Calculated properties

DFT-r2SCAN predicts that silicon-site vanadium (site 2 of 2) in kyanite (Al2SiO5) (1 in 4) has a total magnetic moment per cell of 0.999 μ_B and a max. atomic spin moment m_s of 0.943 μ_B.
MS2 predicts that the B2 GaCo (110) surface (No. 221) (8.1 Å film) has a calculated band-gap energy of 0.0 eV.
LDA+U gives Sb substituting for Se in MnSe2O6 (P21/c) (25% Sb) a calculated energy gap between occupied and unoccupied states of 0.421 eV.
PW91 predicts that the (001) surface of rock-salt ZrN (Fm-3m) (9.1 Å film) has a D(E) averaged from about 0.2 eV below to about 0.2 eV above E_F of 0.435 states/eV per atom.
HSE06@PBE gives the (11-20) surface of Zn2SeTe (P3m1) (4.2 Å film) a CBM depth below vacuum of 2.9 eV.
DFT-r2SCAN predicts that the (010) surface of W3Mo2 (Fmmm) (9.0 Å film) has a D(E) averaged from about 0.2 eV below to about 0.2 eV above E_F of 0.790 states/eV per atom.
DFT-PBEsol gives beta-tritin tetranitride (No. 176) an incompressibility of 115 GPa. In experiments on Sn3N4 (Fd-3m), the bulk modulus is 158 GPa (powder, high-pressure X-ray diffraction in argon).
HSE06@PBE predicts that the (010) surface of Si2N2O (Cmc21) (11.0 Å film) has a CBM depth below vacuum of 2.8 eV.
DFT-PBE predicts that the wurtzite cadmium monosulfide (11-20) surface (6.3 Å film) has an E_vac − E_VBM of 6.1 eV. In experiments on CdS (P63mc), the ionisation energy is 7.21 eV.
SCAN gives strontium cerium oxide (No. 156) (remark: doubtful: it includes the strain energy of another functional's geometry) a formation enthalpy of -3.4 eV atom⁻¹. In experiments on SrCeO3 (Pnma), the formation enthalpy is -1687 kJ/mol (298.15 K, solution calorimetry in HCl + KI).
DFT (LDA) predicts that the zinc germanium dinitride (010) surface (No. 14) (15.9 Å film) has a CBM depth below vacuum of 4.6 eV.
DFT-PBEsol predicts that Pt3NiGeSi3 (No. 6) (remark: doubtful: it includes the strain energy of another functional's geometry) has a formation enthalpy of -0.6 eV atom⁻¹.
optB86b-vdW gives a sheet of Sn4TeS3Se4 (P3m1) (1 layer) an E_vac − E_VBM of 6.1 eV.
DFT (LDA) predicts that PbPTe3 (No. 148) has an effective mass of electrons of 0.29 m_0.
DFT-PBE predicts that a neutral S vacancy (next to 3 Al and 1 Ga) in GaAlS3 (C2/m) (30-atom cell, from the pure elements) has an E_f of 2.3 eV.
PBE+D3(BJ) gives a neutral selenium-site vacancy (site 3 of 7) in Al8Se7S (No. 8) (32-atom cell) a mean outward displacement of first-shell atoms from the defect site of -0.265 Å and a maximum host-atom displacement Δr_max of 0.282 Å.